Computed values

Task: estimate the RPBE result for TiMoCoNi (space group F4̄3m, No. 216).
Answer: formation energy -0.03 eV per atom

Q: What does PET-OMat-S (machine-learned potential) give for cubic barium zirconate (space group Pm3̄m, No. 221) (+0.5% [111] uniaxial strain)?
A: The energy relative to the unstrained cell is 0.268 meV/atom and the uniaxial stress, positive in tension is 1.095 GPa.

Q: What does DFT (r2SCAN) give for an isolated sheet of Sb₂Se₂Te (remark: doubtful)?
A: The ionization potential is 5.13 eV.

Q: What does DFT (PBE) give for In₂NAs (space group R3m, No. 160) (remark: doubtful)?
A: The mean Fermi velocity is 3.627 10⁵ m/s.

Q: What does DFT (PBEsol) give for a sheet of ZrTiTe4 (+0.75% biaxial strain in its plane)?
A: The work function is 4.90 eV.

Q: What does PET-MAD-S 1.6 (machine-learned potential) give for Ta₂S₅ (space group Pbam, No. 55)?
A: The volume is 26.6 Å³ per atom.

Task: estimate the DFT (PBE) result for TiWMo₂Si₈ (space group I4̄m2, No. 119).
Answer: density 6.512 g/cm³, mean distance to the nearest neighbour 2.629 Å, lattice constant a 4.557 Å, lattice constant c 15.92 Å and mean distance from the Ti site to its 10 nearest neighbours 2.633 Å

Q: What does revPBE give for NbAlMo (space group P3m1, No. 156)?
A: The density of states within about 0.2 eV of the Fermi level is 0.531 states/eV per atom and the mean Fermi velocity is 3.946 10⁵ m/s.

Task: estimate the vdW-DF-C09 result for WTiSe₂Te₂ (space group P6̄m2, No. 187).
Answer: density of states within about 0.2 eV of the Fermi level 0.467 states/eV per atom

Q: What does DFT (LDA) give for Ti₆GaBSb (space group P6̄, No. 174) (+1% [0001] uniaxial strain)?
A: The density of states within about 0.2 eV of the Fermi level is 0.709 states/eV per atom.

Task: estimate the GFN1-xTB (tight binding) result for wurtzite SiGe (space group P6₃mc, No. 186) (remark: without LO-TO splitting).
Answer: highest zone-center phonon frequency 333 cm⁻¹
In experiments on Si0.5Ge0.5 (diamond-type random alloy, Fd-3m), the highest zone-centre phonon is 490 cm⁻¹ (film, 300 K, Raman scattering).

Q: What does DFT (LDA) give for HfZr₂TiN₄ (space group Imma, No. 74) (ordered Imma structure with 62% unlike-atom pairs)?
A: The density of states within about 0.4 eV of the Fermi level is 0.383 states/eV per atom.

Q: What does r2SCAN+D3(BJ) give for Pt2Se3Te (space group P-3m1) (+2% biaxial strain in the (0001) plane)?
A: The strain normal to the (0001) plane is -3.501 %.

Q: What does DFT (PBE) give for Zr₂Ti₃N₅ (space group R3̄m, No. 166) (under biaxial strain of -1% in the (0001) plane)?
A: The calculated band gap is 0.00 eV.

Q: What does DFT (PBEsol) give for LiInAuSn (space group F4̄3m, No. 216)?
A: The volume is 19.9 Å³ per atom.

Q: What does PET-OMat-S (machine-learned potential) give for InGa₂Sb₃ (space group P6₃mc, No. 186)?
A: The volume is 32.2 Å³ per atom.

Task: estimate the PET-OMat-S (machine-learned potential) result for TaNbVN₃ (space group P6̄m2, No. 187) (ordered P6̄m2 structure with 0% unlike-atom pairs).
Answer: formation energy -1.14 eV per atom

Task: estimate the DFT (r2SCAN) result for ScYO₃ (space group R32, No. 155).
Answer: volume 13.1 Å³ per atom

Task: estimate the DFT (PBEsol) result for rock-salt titanium nitride.
Answer: elastic constant C44 169.9 GPa, Poisson's ratio (Hill average) 0.228, longitudinal speed of sound in a polycrystal 10.14 km/s, transverse speed of sound in a polycrystal 6.017 km/s and elastic Debye temperature 943.6 K
Measurements on TiN (Fm-3m) find a C44 of 170 GPa (cubic), a Poisson's ratio of 0.22 (ceramic), a longitudinal speed of sound of 9.4 km/s (Brillouin scattering), a transverse speed of sound of 5.72 km/s (Brillouin scattering) and a Debye temperature of 636 K (rock-salt (B1)).

Q: What does DFT (PBEsol) give for stephanite (Ag₅SbS₄)?
A: The volume is 20.0 Å³ per atom.
As measured, it has a volume of 21.06 Å³/atom (diffraction).

Q: What does DFT (PBEsol) give for CrWN₂ (space group P6₃/mmc, No. 194) (remark: doubtful)?
A: The density of states within about 0.4 eV of the Fermi level is 0.632 states/eV per atom.

Q: What does DFT (PBEsol) give for Li₃TaSe₂Te₂ (space group Cm, No. 8)?
A: The energy relative to the Cmm2 order is -0.002 meV/atom.

Task: estimate the DFT (PBEsol) result for spinel MgY₂S₄ (space group Fd3̄m, No. 227).
Answer: lowest optical phonon at the zone centre (negative if imaginary) 55.29 cm⁻¹, mean electronic relative permittivity 5.606, long-wavelength refractive index (mean over directions) 2.368 and birefringence (extraordinary less ordinary index) 0.000

Task: estimate the MACE-MPA-0 (machine-learned potential) result for Nb₃CO₂ (space group P3̄m1, No. 164).
Answer: lowest optical phonon at the zone centre (negative if imaginary) -33.43 cm⁻¹

Q: What does DFT (r2SCAN) give for AlPb₂NbO₆ (space group Amm2, No. 38) (ordered Amm2 structure with 67% unlike-atom pairs)?
A: The formation energy is -2.33 eV per atom.

Q: What does Stillinger-Weber (force field) give for CdHg4Se5 (space group Imm2)?
A: The shear modulus (Hill average) is 20.95 GPa, the Young's modulus (Hill average) is 55.40 GPa, the Poisson's ratio (Hill average) is 0.322, the longitudinal speed of sound in a polycrystal is 3.211 km/s, the transverse speed of sound in a polycrystal is 1.644 km/s and the elastic Debye temperature is 180.4 K.

Q: What does HSE06@PBE give for an isolated sheet of HfSSe?
A: The calculated band gap is 1.64 eV.

Q: What does WC give for cubic strontium manganite?
A: The largest spin moment on one atom is 2.433 μB.
When SrMnO3 (Pm-3m) is measured, the ordered moment is 2.6 μB (for Mn, 77 K, neutron diffraction).

Task: estimate the revPBE+D3(BJ) result for GaAlN₂ (space group P3m1, No. 156) (+1% [0001] uniaxial strain).
Answer: volume 10.9 Å³ per atom

Task: estimate the DFT (PBEsol) result for willemite-II Si3N4 (space group I-43d).
Answer: energy relative to the P63/m structure 84.06 meV/atom

Q: What does DFT (PBE) give for Ti₂AuCuSi₄ (space group P4̄m2, No. 115)?
A: The density of states within about 0.2 eV of the Fermi level is 0.470 states/eV per atom.

Task: estimate the DFT (PBE) result for PtPd₂NiGe₄ (space group Pm, No. 6).
Answer: shortest distance from Ni to its first shell of neighbours 2.441 Å and longest distance from Ni to its first shell of neighbours 2.551 Å